First-principles data

Crystal, Symmetry, System, Method, Theoretical bandgap [eV], measured
hexagonal MoVN2(11-20) surface, P-6m2, film thickness 8.4 Å, HSE12s, 0.00, -
trigonal Ga2TeSe, P3m1, "two-dimensional crystal, N = 3 layers", r2SCAN+D3(BJ), 1.00, "GaTe0.5Se0.5 (alloy, monoclinic, C2/m): band gap 1.8 eV (nanostructure, photoluminescence)"
SrInN, -, "(100) film, about 10 Å thick (on the ordered crystal's own axes)", PBEsol, 0.00, -
triclinic GaAl3Y4O12, P-1, -, r2SCAN, 6.33, -
monoclinic AlPd8Fe2(100) surface, C2/m, film thickness 6.6 Å, HSE06, 0.00, -
monoclinic WNb2Si3Ge3, C2, -, r2SCAN, 0.00, -
tetragonal Au4NiCoMg6, I4/mmm, -, MVS, 0.00, -
PdTl2, I4/mcm, "(101) surface, 6.5 Å film", r2SCAN, 0.00, "bulk PdTl2 (C16, I4/mcm): band gap 0 eV (a metal, no gap)"
rhombohedral Sn3SiS6, R3, -, HSE06, 1.31, -
monoclinic Hg3BeTe3S, Pm, -, r2SCAN50, 2.33, -
Y4ZnC2Bi, P-6m2, "(11-20) surface, 9.1 Å film", HSE06, 0.00, -
monoclinic Ga2PAs(010) surface, P21/m, film thickness 17.6 Å, r2SCAN, 0.80, "bulk Ga2PAs (alloy, F-43m): band gap 2.0 eV (300 K)"